Calculated properties

When Hf2Ta3Bi4 (Cm, No. 8) is calculated with PET-MAD-S 1.6 (machine-learned potential) (remark: without LO-TO splitting), the highest zone-center phonon is 171 cm-1. We ran PBEsol on SrPb5Te6 (C2/m, No. 12) (-1.5% isotropic strain within the (001) plane) and found that its computed smallest direct gap is 0.952 eV. When InSeBr (P63mc) is calculated with rev-vdW-DF2, the hole mass (harmonic mean over directions) is 0.693 m_e. We ran PET-OMat-S (machine-learned potential) on SC16 gallium monoarsenide (+1.6% isotropic strain within the (001) plane) and found that its energy relative to the unstrained cell is 4.068 meV/atom and its mean in-plane stress, positive in tension is 1.844 GPa. When CaFeTeO6 (P312) (spins up-up-down) is calculated with B3PW91 (remark: doubtful), the energy relative to the parallel start is -0.420 meV per Fe atom. When RbK2Cu3P2 (R-3m, No. 166) (uniaxial ε_[11-20] = +2.25%, ε_⊥ = 0) is calculated with r²SCAN (remark: doubtful), the electron effective mass is 0.42 m_e. When ordered Ti0.75Zr0.25O2 (P-42m, No. 111) is calculated with r²SCAN (remark: without LO-TO splitting), the highest zone-center phonon is 790 cm-1. We ran r2SCAN-L on MnTeS2 (R-3m) (+2% biaxial strain in the (0001) plane) and found that its magnetic moment is 0.53 μB/atom. When VCo2PdN (P4/mmm) is calculated with r²SCAN, the density is 8.509 g/cm³, the mean distance to the nearest neighbour is 2.071 Å, the lattice constant a is 3.810 Å, the lattice constant c is 3.889 Å and the mean distance from the V site to its 2 nearest neighbours is 1.944 Å. We ran WC on vacancy-ordered double perovskite Cs2PtCl6 (Fm-3m) (+0.8% uniaxial strain along [110]) and found that its volume is 29.0 Å³/atom. Measurements on unstrained Cs2PtCl6 (Fm-3m) find a volume of 29.41 Å³/atom (diffraction). We ran rev-vdW-DF2 on MoTaS2Se2 (P-6m2) (on the lattice of MoVS2Se2) and found that its mean distance to the nearest neighbour is 2.489 Å and its mean distance from the Ta site to its 6 nearest neighbours is 2.456 Å. We ran HSE06 on Na3Sc3Ga2N6 (P-6, No. 174) (-0.8% isotropic strain within the (0001) plane) and found that its computed band gap is 0.75 eV. When YSn3 (Cmcm, No. 63) (at p = 2 GPa) is calculated with PET-OMat-S (machine-learned potential), the volume is 26.2 Å³/atom. We ran PBEsol on Mn3Co4Al (Cmmm) (+1.5% biaxial strain in the (001) plane) and found that its volume is 11.3 Å³/atom. When Li2CuSbS4 (Pc, No. 7) (+2% isotropic strain within the (001) plane) is calculated with r²SCAN, the lattice constant a is 6.500 Å, the lattice constant b is 6.826 Å, the lattice constant c is 10.09 Å, the density is 3.167 g/cm³, the mean distance to the nearest neighbour is 2.351 Å and the shortest distance from S to its first shell of neighbours is 2.294 Å. We ran HSEsol on AgYS2 (R3m, No. 160) and found that its computed band gap is 2.61 eV.